According to DFT-HSE06, β-Lu2Si2O7 (at 1.5 GPa) has a calculated band gap Eg of 6.5 eV. When Lu2Si2O7 (C2/m) at ambient pressure is measured, the optical gap is 7.15 eV (10 K, exciton peak in synchrotron VUV luminescence excitation).

At the DFT (LDA) level, simple cubic As shows a calculated band gap Eg of 0.0 eV. Measurements on As (amorphous) find a band gap of 1.18 eV (300 K).

At the DFT-PBEsol level, Ta5Al [Cmmm] shows an E_form of -0.1 eV/atom.

At the SevenNet-l3i5 (machine-learned potential) level, PdIn8 [I4/mmm] (remark: doubtful: it relaxed to a cell whose proportions differ from the given one's by over 8%) shows a mean atomic volume of 26 Å³ per atom.